* PbHfS3 (Pnma): G0W0 from r²SCAN (with r²SCAN's spin-orbit coupling added) minimum vertical band gap from one-shot GW with spin-orbit coupling 2.06 eV, computed G0W0+SOC direct–fundamental gap difference 0.23 eV
* CuBeO2 (#131), temperature: 300, mass of: Be, mass: 27.0: Boltzmann equation in r²SCAN+U, with Be's mass set to 27 mean fractional linewidth ⟨Γ/ω⟩ at T = 300 K from the phonon BTE (r2SCAN+U, one element assigned a different mass) 0.57 %, fraction of κ_L due to wave-like tunneling at 300 K from the r2SCAN+U Boltzmann transport equation with one element's atomic mass altered 0.59 %, proportion of heat-carrying phonon scattering caused by 4-phonon interactions at 300 K (Peierls-Boltzmann equation, r2SCAN with a Hubbard U correction, one element assigned a different mass) 3.9 %, Λ_50 at 300 K (phonon BTE, r2SCAN+U, mass of one element changed) 76.6 nm
* InS (#164): HSE06+D3 cell volume per atom 25.3 Å³/atom [measured: InS (Pnnm): volume 23.29 Å³/atom (diffraction)]
* Sn23O44 (#10), (1 0 0) slab: r2SCAN meta-GGA surface energy γ 0.62 J m⁻²
* TaOBr3 (#12): r2SCAN meta-GGA ε_inf 4.11, wavenumber of the lowest optical phonon at the Γ point 26 cm⁻¹, highest Γ-point phonon frequency including LO–TO splitting 761 cm⁻¹, mean wavenumber of the polar vibrational modes 56 cm⁻¹
* inverse trirutile Cr2TeO6: r²SCAN+U computed minimum direct band gap 2.15 eV
* Cs3AgZnGaSb3 (#174): r²SCAN+rVV10 computed band gap 0.61 eV
* inverse spinel NiAl2O4 (#74), temperature: 300, mass of: Al, mass: 69.7: Boltzmann equation in r²SCAN+U, with Al's mass set to 69.7 (remark: without scattering by spins) orientation-averaged phonon thermal conductivity at 300 K from the Boltzmann transport equation using r²SCAN+U and a modified mass for one element 37.98 W/mK, maximum directional κ_lat at T = 300 K from the phonon BTE with r²SCAN+U force constants and an artificial mass for one element 38.76 W/mK, minimum over directions of the lattice thermal conductivity κ_l at 300 K from r2SCAN+U Boltzmann transport with mass substitution on one element 36.63 W/mK, max/min anisotropy of κ_lat at 300 K from the r2SCAN+U phonon BTE with mass substitution on one element 1.06, average isotopically pure lattice thermal conductivity at 300 K (BTE, r2SCAN+U, atomic mass of one element modified) 38.31 W/mK, lattice thermal conductivity along the a axis at 300 K from the Boltzmann transport equation using r²SCAN+U, with the mass of one element altered 38.76 W/mK